First-principles data

Within DFT-HSE06, CaInVF6 (P312, trigonal) (-2.25% uniaxial deformation along [0001]) (remark: doubtful: two programs disagree under PBEsol) is found to have a c-axis lattice parameter of 5.710 Å.
NbPtMo2S8 (P-6m2, hexagonal) was studied in rVV10, where its softest optical mode frequency at q = 0 (negative if unstable) equals 15.72 cm-1.
Within DSH, MgCd3S2Se2 (R3m, rhombohedral) (+2% (0001) biaxial strain, out-of-plane dimension fixed) is found to have a calculated band gap Eg of 1.3 eV.
Within HISS, Ge3C (R3m) (-2.25% uniaxial strain along [11-20], other dimensions held) is found to have a mean density of states in a window of roughly ±0.2 eV centred on EF of 0.057 states/eV per atom.
Within PET-MAD-S 1.6 (machine-learned potential), B2AsSb (R3m, rhombohedral) (under uniaxial strain of +3% in the [1-100] direction, other dimensions fixed) is found to have an E(ε) − E(0) of 10.15 meV per atom and a stress along the uniaxial loading direction (positive for tension) of 6.864 GPa.
Within PET-OMAD-S (machine-learned potential), Mg3YPd4 (P4/mmm, tetragonal) is found to have a Hill-averaged shear modulus GH of 22.65 GPa, a VRH-averaged elastic modulus E of 62.94 GPa, a single-crystal elastic constant C11 of 144.7 GPa, a single-crystal elastic constant C12 of 47.38 GPa, a single-crystal elastic constant C13 of 89.81 GPa and a single-crystal elastic constant C33 of 113.0 GPa.
Within DFT-PBEsol, Mo3Cu2Al (P4/mmm, tetragonal) is found to have a mean density of states in a window of roughly ±0.2 eV centred on EF of 0.578 states/eV per atom, a Hill-averaged shear modulus GH of 58.42 GPa, a VRH-averaged elastic modulus E of 160.5 GPa, a single-crystal elastic constant C11 of 347.7 GPa, a single-crystal elastic constant C12 of 128.8 GPa and a single-crystal elastic constant C13 of 170.7 GPa.
Within r²SCAN+rVV10, As2S2Se (R3m, rhombohedral) is found to have an average volume per atom of 21 A^3/atom.
Within DFT-PBEsol, BaSrTiTe2Se2 (P21) (remark: doubtful: the cell and its end members may not have kept one structure) is found to have a ΔE_mix vs. P21/m BaSrTiSe4 and P21/m BaSrTiTe4 of 7.944 meV per atom.
Within DFT-PBEsol, CoPtSi4 (P4/mmm) is found to have a formation enthalpy of -0.6 eV/atom.
Within DFT-HSE06, Rb3AgO2 (Ibam, orthorhombic) is found to have a calculated minimum vertical band gap of 2.830 eV.
Within DFT-PBEsol, CaC2-type BaO2 (-1.5% uniaxial deformation along [110]) (remark: without LO-TO splitting) is found to have a maximum zone-center phonon frequency (no LO-TO splitting) of 918 cm-1. Measurements on unstrained BaO2 (I4/mmm) find a highest zone-centre phonon of 843 cm⁻¹ (powder, Raman).
Within DD-r²SCANH, CsSrIrH6 (F-43m, cubic) (using the CsBaIrH6 cell parameters) is found to have a calculated minimum vertical band gap of 5.622 eV.
gamma''-NbNi3 (+2% uniaxial deformation along [001]) was studied in DFT-HSE06, where its calculated band gap Eg equals 0.0 eV.
Within DFT-PBEsol, Rb2LaAgI6 (P-3m1, trigonal) (remark: doubtful: the cell is unstable against strain in DFT) is found to have a single-crystal elastic constant C11 of 22.06 GPa, a single-crystal elastic constant C12 of 9.85 GPa, a single-crystal elastic constant C13 of 6.06 GPa, a single-crystal elastic constant C33 of 20.47 GPa and a single-crystal elastic constant C44 of -5.51 GPa.
Mg2ScAg3 (P4/mmm, tetragonal) was studied in DFT-HSE06, where its mean density of states in a window of roughly ±0.4 eV centred on EF equals 0.377 states/eV per atom.
Within vdW-DF-cx, WRuAl2 (Ama2, orthorhombic) (using the WRuIr2 cell parameters) (remark: doubtful) is found to have a mean density of states in a window of roughly ±0.2 eV centred on EF of 0.586 states/eV per atom.
RbKSeS (P3m1) was studied in MACE-MPA-0 (machine-learned potential), where its formation enthalpy equals -0.9 eV/atom.
Within DFT-HSE06, Ba2IrCu (R3m, rhombohedral) (under biaxial strain of -1.5% in the (0001) plane) (remark: doubtful) is found to have a Fermi velocity averaged over the Fermi surface of 3.195 10⁵ m/s.
Within DFT-HSE06, Al3N2P (I-4m2, tetragonal) is found to have an incompressibility of 154 GPa.
Within rSCAN, NiRh2Al3 (P-3m1) is found to have a mean density of states in a window of roughly ±0.2 eV centred on EF of 0.605 states/eV per atom.
BaFeO3 (Pm-3m) (-2.25% biaxial strain in the (001) plane, other dimensions held) was studied in DFT-r2SCAN, where its mean density of states in a window of roughly ±0.2 eV centred on EF equals 0.157 states/eV per atom, its electron spin polarization in an energy window around EF equals 31.93 %, its maximum local spin moment equals 3.374 μB, its E(ε) − E(0) equals 15.53 meV per atom and its mean in-plane stress (negative in compression) equals -9.142 GPa.
Mo2N (P-31m, trigonal) was studied in DFT-PBEsol (remark: without LO-TO splitting), where its maximum zone-center phonon frequency (no LO-TO splitting) equals 625 cm-1.
Pd3In (Pm-3m, cubic) (under biaxial strain of +0.75% in the (111) plane) was studied in DFT-r2SCAN, where its unit-cell parameter a equals 4.010 Å, its D_calc equals 11.18 g cm⁻³, its nearest-neighbor distance averaged over all atoms equals 2.822 Å, its shortest In–neighbor distance in the first coordination shell equals 2.822 Å, its d_max from In to its first coordination shell equals 2.849 Å and its lattice strain perpendicular to the (111) planes equals -0.675 %.
ZrS (P4/nmm) (-1% biaxial strain in the (001) plane) was studied in DFT-r2SCAN, where its lattice strain perpendicular to the (001) planes equals 1.106 %.
Within DFT-HSE06, MgCdZn2S4 (P-42m, tetragonal) (under biaxial strain of +1% in the (001) plane) is found to have a unit-cell parameter a of 5.631 Å, a c-axis lattice parameter of 5.574 Å, a D_calc of 3.717 g cm⁻³, a nearest-neighbor distance averaged over all atoms of 2.404 Å, a shortest Cd–neighbor distance in the first coordination shell of 2.527 Å and a d_max from Cd to its first coordination shell of 2.527 Å.
Within r²SCAN+D3(BJ), N2Se3O (Cc, monoclinic) is found to have a softest optical mode frequency at q = 0 (negative if unstable) of 47.28 cm-1.
V3Re5 (P4/mmm, tetragonal) was studied in DFT-PBEsol, where its mean density of states in a window of roughly ±0.2 eV centred on EF equals 0.796 states/eV per atom, its Hill-averaged shear modulus GH equals 151.0 GPa, its VRH-averaged elastic modulus E equals 392.4 GPa, its single-crystal elastic constant C11 equals 521.5 GPa, its single-crystal elastic constant C12 equals 217.9 GPa and its single-crystal elastic constant C13 equals 232.0 GPa.
Within DFT-HSE06, BaAuSn (P-6m2) is found to have a softest optical mode frequency at q = 0 (negative if unstable) of 76.31 cm-1.
Within HISS, SrAg2Al3 (P6/mmm, hexagonal) is found to have a softest optical mode frequency at q = 0 (negative if unstable) of 98.27 cm-1.
ordered HgGa0.5Al0.5 (C2/m, monoclinic) was studied in DFT-r2SCAN, where its softest optical mode frequency at q = 0 (negative if unstable) equals 34.37 cm-1.
Within MACE-MPA-0 (machine-learned potential), Pd2PtSn (P4/mmm, tetragonal) (under biaxial strain of -3% in the (001) plane) is found to have an E(ε) − E(0) of 20.39 meV per atom and a mean in-plane stress (negative in compression) of -6.866 GPa.